Calculated properties

With DD-PBE0, we obtain for a copper-on-silver substitution (Cu_Ag) in GaZnAgS3 (Cm) (site fraction 1/6) a calculated largest spacing between adjacent energy levels near the Fermi level of 1.931 eV and a calculated HOMO-LUMO gap of 1.931 eV. Calculations on a neutral O vacancy in BaH4O2Br2 (C2/c) (36-atom cell) with r2SCAN+D3(BJ) yield a calculated largest spacing between adjacent energy levels near the Fermi level of 5.307 eV and a calculated HOMO-LUMO gap of 5.307 eV. Calculations on 1T-HfS2 (P-3m1) with revPBE0 yield a calculated largest spacing between adjacent energy levels near the Fermi level of 2.597 eV and a calculated HOMO-LUMO gap of 2.597 eV. Measurements on it find a band gap of 2.02 eV (300 K, transmittance and thermoreflectance). Calculations on As substituting for N (site 1 of 4) in In5Ga2N7 (I-4m2) (7.14% As) with r2SCAN0 yield a calculated largest spacing between adjacent energy levels near the Fermi level of 1.022 eV and a calculated HOMO-LUMO gap of 1.022 eV. Calculations on In substituting for Zn in ScAg2ZnF7 (Imm2) (1 in 4) with DFT-HSE06 (remark: doubtful: a missing or small moment may come from starting with too little spin, or none) yield a calculated largest spacing between adjacent energy levels near the Fermi level of 2.268 eV and a calculated HOMO-LUMO gap of 0.000 eV. Calculations on a barium-on-rubidium substitution (Ba_Rb) in TlRbS (R3m) (site fraction 1/12) with DFT-HSE06 yield a calculated largest spacing between adjacent energy levels near the Fermi level of 1.423 eV, a calculated HOMO-LUMO gap of 0.596 eV, a cell spin magnetic moment of 1 μB and a maximum site-projected spin moment of 0.073 μB. Calculations on a neutral vacant hafnium site (Va_Hf) (site 1 of 2) in ordered Hf0.5Zr0.25Ti0.25O2 (Pm) (calculated in a cell of 24 atoms) with vdW-DF2 yield a calculated largest spacing between adjacent energy levels near the Fermi level of 1.407 eV and a calculated HOMO-LUMO gap of 0.000 eV. With DFT-HSE06, we obtain for a lanthanum-on-cadmium substitution (La_Cd) in ordered Cd0.125Zn0.875O (P3m1) (site fraction 1/4) (remark: doubtful: the k-mesh, or the interpolation on it, may be too coarse) a calculated largest spacing between adjacent energy levels near the Fermi level of 1.130 eV. With HISS, we obtain for a chlorine-on-fluorine substitution (Cl_F) in RhNaFr2F6 (Fm-3m) (site fraction 1/18) a calculated largest spacing between adjacent energy levels near the Fermi level of 4.990 eV and a calculated HOMO-LUMO gap of 4.990 eV. Calculations on a neutral vacant selenium site (Va_Se) in IrGeSe (P-1) (calculated in a cell of 36 atoms) with DSH yield a calculated largest spacing between adjacent energy levels near the Fermi level of 0.437 eV and a calculated HOMO-LUMO gap of 0.437 eV. Calculations on a neutral vacant tellurium site (Va_Te) (site 1 of 6) in Zn5Mg2STe6 (R3m) (calculated in a cell of 42 atoms) with DFT-HSE06 yield a calculated largest spacing between adjacent energy levels near the Fermi level of 1.619 eV and a calculated HOMO-LUMO gap of 1.619 eV. With DFT-r2SCAN, we obtain for a nitrogen-on-oxygen substitution (N_O) (1-fold site) in ordered Sr0.5Ca0.5SO4 (P-3m1) (site fraction 1/24) a calculated largest spacing between adjacent energy levels near the Fermi level of 4.526 eV and a calculated HOMO-LUMO gap of 0.000 eV. With DFT-HSE06, we obtain for ZrMnNa2Se4 (P2/m) (remark: not the ground state) a calculated largest spacing between adjacent energy levels near the Fermi level of 0.666 eV, a calculated HOMO-LUMO gap of 0.666 eV and a maximum site-projected spin moment of 4.509 μB. With DD-RSH-CAM, we obtain for a selenium-on-tellurium substitution (Se_Te) (6-fold site) in BiAgBaTe3 (P21/m) (dopant: Se, 8.33%) a calculated largest spacing between adjacent energy levels near the Fermi level of 1.565 eV and a calculated HOMO-LUMO gap of 1.565 eV. With HSEsol, we obtain for a neutral vacant copper site (Va_Cu) in a sheet of cupric sulfate (CuSO4) (calculated in a cell of 24 atoms) a calculated largest spacing between adjacent energy levels near the Fermi level of 3.593 eV, a calculated HOMO-LUMO gap of 2.280 eV, a cell spin magnetic moment of 1 μB and a maximum site-projected spin moment of 0.748 μB. With DFT-HSE06, we obtain for a neutral vacant silver site (Va_Ag) in AgPt2Se4 (P2/m) (calculated in a cell of 28 atoms) (remark: doubtful: the moment doesn't fit the electron count, so bands are partly filled on this k-mesh) a calculated largest spacing between adjacent energy levels near the Fermi level of 0.439 eV, a calculated HOMO-LUMO gap of 0.000 eV, a cell spin magnetic moment of 0.833 μB and a maximum site-projected spin moment of 0.283 μB. Calculations on a neutral vacant aluminum site (Va_Al) (site 2 of 2) in ordered AlAs0.25Sb0.75 (I-42m) (calculated in a cell of 32 atoms) with DFT-HSE06 yield a calculated largest spacing between adjacent energy levels near the Fermi level of 1.026 eV and a calculated HOMO-LUMO gap of 0.000 eV. With DFT-HSE06, we obtain for KUO3 (Pm-3m) (remark: doubtful) a calculated largest spacing between adjacent energy levels near the Fermi level of 3.448 eV. Calculations on a bismuth-on-copper substitution (Bi_Cu) in CuAu-type copper indium disulfide (site fraction 1/8) with DFT-HSE06 yield a calculated largest spacing between adjacent energy levels near the Fermi level of 0.744 eV and a calculated HOMO-LUMO gap of 0.744 eV. Experimentally, undoped CuInS2 (chalcopyrite, I-42d) has a band gap of 1.55 eV. With DFT-HSE06, we obtain for a silicon-on-phosphorus substitution (Si_P) (site 3 of 3) in ordered Ga0.6Al0.4P (C2) (site fraction 1/15) (remark: doubtful: the run may have ended in a false, metastable or unconverged electronic or spin state) a calculated largest spacing between adjacent energy levels near the Fermi level of 1.960 eV and a calculated HOMO-LUMO gap of 0.000 eV. Calculations on a silicon-on-arsenic substitution (Si_As) in chalcopyrite zinc germanium diarsenide (site fraction 1/16) with DFT-r2SCAN yield a calculated largest spacing between adjacent energy levels near the Fermi level of 0.567 eV and a calculated HOMO-LUMO gap of 0.000 eV. Measurements on undoped ZnGeAs2 (I-42d) find a band gap of 1.16 eV (thermal gap, extrapolated to 0 K, conductivity). With DFT-PBEsol, we obtain for a copper-on-silicon substitution (Cu_Si) in zinc metasilicate (ZnSiO3) (Ibam) (site fraction 1/8) a calculated largest spacing between adjacent energy levels near the Fermi level of 2.196 eV and a calculated HOMO-LUMO gap of 0.085 eV. With DFT-PBEsol, we obtain for neutral oxygen in an interstitial position (O_i) in Zn3Cd2MgSe6 (Cm) (calculated in a cell of 36 atoms) a calculated largest spacing between adjacent energy levels near the Fermi level of 1.051 eV and a calculated HOMO-LUMO gap of 1.051 eV. With PBEsol0, we obtain for a calcium-on-magnesium substitution (Ca_Mg) in antifluorite dimagnesium germanide (Fm-3m) (site fraction 1/16) a calculated largest spacing between adjacent energy levels near the Fermi level of 1.244 eV and a calculated HOMO-LUMO gap of 1.244 eV. In the lab, undoped Mg2Ge (Fm-3m) shows a band gap of 0.74 eV (extrapolated to 0 K). Calculations on a tin-on-indium substitution (Sn_In) (site 6 of 6) in In6Te2Se3S (P3m1) (site fraction 1/18) with r2SCAN+D3(BJ) yield a calculated largest spacing between adjacent energy levels near the Fermi level of 0.577 eV and a calculated HOMO-LUMO gap of 0.000 eV. Calculations on a bismuth-on-carbon substitution (Bi_C) in AgNCO (P21/m) (site fraction 1/8) with DFT (LDA) yield a calculated largest spacing between adjacent energy levels near the Fermi level of 1.720 eV and a calculated HOMO-LUMO gap of 0.316 eV. With DFT-r2SCAN, we obtain for a niobium-on-molybdenum substitution (Nb_Mo) in MoLa2O5 (I4/m) (site fraction 1/4) (remark: doubtful) a calculated largest spacing between adjacent energy levels near the Fermi level of 1.092 eV. Calculations on neutral oxygen in an interstitial position (O_i) in CuK4RbSb2 (R-3m) (calculated in a cell of 32 atoms) with DD-RSH-CAM yield a calculated largest spacing between adjacent energy levels near the Fermi level of 1.721 eV and a calculated HOMO-LUMO gap of 1.721 eV. Calculations on a silicon-on-magnesium substitution (Si_Mg) in magnesium germanium diphosphide (MgGeP2) (I-42d) (site fraction 1/8) with DFT-HSE06 (remark: doubtful) yield a calculated largest spacing between adjacent energy levels near the Fermi level of 0.882 eV. In the lab, undoped MgGeP2 (sphalerite, F-43m) shows a band gap of 2.0 eV. Calculations on a neutral vacant arsenic site (Va_As) in PtNaCsAs2 (C2/c) (calculated in a cell of 30 atoms) with DFT-HSE06 yield a calculated largest spacing between adjacent energy levels near the Fermi level of 0.363 eV, a calculated HOMO-LUMO gap of 0.267 eV, a cell spin magnetic moment of 0.999 μB and a maximum site-projected spin moment of 0.179 μB. Calculations on PbCd5S3Se3 (Cm) with r2SCAN0 yield a calculated largest spacing between adjacent energy levels near the Fermi level of 2.600 eV and a calculated HOMO-LUMO gap of 2.600 eV. With DFT-r2SCAN, we obtain for a neutral vacant barium site (Va_Ba) (next to 9 O) in CrBa2O3F (P4/nmm) (calculated in a cell of 28 atoms) a calculated largest spacing between adjacent energy levels near the Fermi level of 0.606 eV and a calculated HOMO-LUMO gap of 0.000 eV.